First-principles data

When a 2D sheet of WMoSe4 is calculated with GGA-PBEsol, the calculated direct gap E_g,dir is 1.548 eV.
We ran AM05 on Pd4SiGe3 (R3, no. 146) (remark: doubtful: it includes the strain energy of another functional's geometry) and found that its formation energy is -0.42 eV atom⁻¹.
When AlPO4 (I-4) is calculated with GGA-PBEsol (remark: without LO-TO splitting), the ω_max(Γ) is 1093 cm^-1.
We ran rVV10 on HfSnSe2Te2 (P2/m, no. 10) and found that its calculated E_gap is 0.00 eV.
We ran WC on La2FeAlO6 (P4/mmm) (at 6 GPa) and found that its density of states within about 0.2 eV of the Fermi energy is 0.258 states/eV per atom and its spin polarisation of the electronic states near the Fermi level is -57.03 %.
When Ta6CN2 (P312, no. 149) ((10-10) biaxial strain, ε = +1.6%) is calculated with BLYP, the volume is 14.3 Å³/atom.
When MgGa2GeN4 (Pmm2, no. 25) ((001) biaxial strain, ε = -2%) is calculated with GGA-PBEsol, the calculated E_gap is 0.94 eV.
We ran MACE-MPA-0 (machine-learned potential) on Sr2CaTi3O9 (Cmmm, no. 65) (+2% strain along [010], no Poisson relaxation) and found that its elastic strain energy is 4.593 meV/atom and its uniaxial stress (+ tensile, − compressive) is 5.965 GPa.
We ran rSCAN on B1 TiC and found that its density of states within about 0.2 eV of the Fermi energy is 0.128 states/eV per atom.
When GeSi5C5Sn (R3) (+1% biaxial strain in the (0001) plane) is calculated with GGA-PBE, the lowest ω_opt(Γ) (< 0 if imaginary) is 138.2 cm^-1, the mean high-frequency relative permittivity is 9.489, the polarization-averaged long-wavelength refractive index is 3.080 and the birefringence Δn (n_e − n_o) is 0.019.
We ran GW (G0W0 from PBE) on ScGe2SbTe5 (P3m1, no. 156) (under an applied pressure of 4 GPa) (remark: doubtful: the step to a band edge, which was taken from another method's bands, may not hold here) and found that its calculated E_gap is 0.26 eV.
When InGaSb2 (P3m1, no. 156) (under uniaxial strain of -1% in the [11-20] direction) is calculated with GGA-PBEsol, the lowest ω_opt(Γ) (< 0 if imaginary) is 28.74 cm^-1.
When a sheet of ZrTe2 is calculated with DFT-LDA, the density of states within about 0.2 eV of the Fermi energy is 0.338 states/eV per atom.
We ran r²SCAN on 1T-TiSe2 (P-3m1, no. 164) ((0001) biaxial strain, ε = +2%) and found that its density of states within about 0.2 eV of the Fermi energy is 0.212 states/eV per atom and its average Fermi velocity is 3.453 10⁵ m/s.
We ran r2SCAN+D3(BJ)-ATM on rocksalt MgS (Fm-3m, no. 225) (under an applied pressure of 2.5 GPa) (remark: without LO-TO splitting) and found that its ω_max(Γ) is 267 cm^-1. Experimentally, MgS (Fm-3m) at ambient pressure has a highest zone-centre phonon of 240 cm⁻¹ (infrared spectroscopy).
When PdNiSi2 (Pmc2_1, no. 26) is calculated with SevenNet-l3i5 (machine-learned potential), the volume is 13.6 Å³/atom.
When Sn2GeSi4 (R3m) is calculated with GGA-PBE, the unit-cell edge length a is 4.102 Å, the cell parameter along the c axis is 71.73 Å, the density is 4.026 g/cm³, the ⟨d_NN⟩ is 2.475 Å, the distance from tin to the closest atom in its first coordination shell is 2.558 Å and the d_max from Sn to its first coordination shell is 2.754 Å.
We ran PET-OMat-S (machine-learned potential) on double perovskite Sr2MgWO6 (I4/m, no. 87) ((001) biaxial strain, ε = +1%) (remark: without LO-TO splitting) and found that its ω_max(Γ) is 806 cm^-1. Measurements on unstrained Sr2MgWO6 (I4/m) find a highest zone-centre phonon of 857 cm⁻¹ (powder, Raman).
When zinc-blende AlP (F-43m) is calculated with DFT-LDA (remark: without LO-TO splitting), the ω_max(Γ) is 439 cm^-1. Experimentally, it has a zone-centre TO phonon of 439.4 cm⁻¹ (zincblende, single crystal).
We ran DFT-LDA on WHfO4 (Cmmm, no. 65) and found that its formation energy is -2.97 eV atom⁻¹.
We ran GGA-PBE on NaLiTaNbO6 (R3, no. 146) (-2.4% biaxial (0001) strain at constant perpendicular cell length) and found that its reciprocal of the direction-averaged inverse hole effective mass is 2.551 m0, its elastic strain energy is 12.03 meV/atom and its half-trace of the in-plane stress tensor (compression negative) is -6.912 GPa.
We ran DFT-LDA on a 2D sheet of GaSe (ε = +1.5% along the shortest lattice translation, zero transverse strain) and found that its lowest ω_opt(Γ) (< 0 if imaginary) is 54.02 cm^-1.
We ran GGA-PBE on Pt3NiGeSi3 (Pm) (at 16 GPa) and found that its d_max from Ge to its first coordination shell is 2.693 Å and its (V − V_0)/V_0 is -7.693 %.
When SiSn (I-4m2) is calculated with r²SCAN, the formation energy is 0.47 eV atom⁻¹.